* Ga2Li2S6Si (space group Cc, #9): LDA direction-averaged hole mass mh (harmonic mean) 0.901 m_e
* yttrium niobate (YNbO4) (space group P-4m2, #115): TPSS computed band gap Eg 1.6 eV [measured: YNbO4 (C2/c): optical gap = 4.4 eV (at an unstated temperature, from Tauc plots of transmittance, on a single crystal)]
* AgFRaS (space group P4/nmm, #129): mBJ conduction-band effective mass 0.43 m_e
* Ga6O (space group R-3m, #166): HSE average volume per atom 21 Å3/atom
* ordered HfPtZn0.75Cd0.25 (space group P-1, #2): r²SCAN average volume per atom 17 Å3/atom
* P4Sc5Se (space group R-3m, #166): AM05 (remark: doubtful: it includes the strain energy of another functional's geometry) heat of formation -1.6 eV per atom
* AlHf2N (space group R3m, #160): vdW-DF2 heat of formation -1.0 eV per atom
* WTiV2O8 (space group Cm): PET-OMat-S (machine-learned potential) minimum optical phonon frequency ω_min at the Γ point (imaginary modes negative) 119.3 cm⁻¹